Simulation summary

Task: estimate the PBE result for Mn5Ga2C3 [R3m].
Answer: E_f -0.08 eV/atom

Task: estimate the LDA result for SrNi2Ge2 [I4/mmm].
Answer: E_f -0.55 eV/atom

Task: estimate the PBE result for rhombohedral CaGa2P2 [R-3m, no. 166].
Answer: E_f -0.69 eV/atom

Task: estimate the revPBE result for trigonal MgCdHg4O6 [P3m1, no. 156].
Answer: E_f -0.77 eV/atom

Q: What does PET-MAD-S 1.6 (machine-learned potential) give for Al4GaN5 [R3m]?
A: The E_f is -1.44 eV/atom.

When LiZnN (F-43m) is measured, the formation enthalpy is -137 kJ/mol (powder, high-temperature oxide melt drop solution calorimetry).
Task: estimate the SevenNet-l3i5+D3(BJ) (machine-learned potential) result for monoclinic LiZnN [P21/c, no. 14].
Answer: E_f -0.31 eV/atom

Task: estimate the revPBE result for cubic Na3SbTe4 [Pm-3m, no. 221] (remark: doubtful: it includes the strain energy of another functional's geometry).
Answer: E_f -0.17 eV/atom

Task: estimate the PBEsol result for monoclinic ZrTa2Mo3C6 [P2/m, no. 10].
Answer: E_f -0.34 eV/atom

Q: What does PBE give for trigonal HfSiC2 [P3m1, no. 156]?
A: The E_f is -0.14 eV/atom.

Q: What does PBE give for Mn6IrPt [P-6m2]?
A: The E_f is -0.18 eV/atom.

Task: estimate the SevenNet-0+D3(BJ) (machine-learned potential) result for trigonal ordered In0.25Ga0.75S [P3m1, no. 156].
Answer: E_f -0.68 eV/atom

Q: What does PBEsol give for Pb2TiSnO6 [Pmm2] (remark: doubtful: it includes the strain energy of another functional's geometry)?
A: The E_f is -1.89 eV/atom.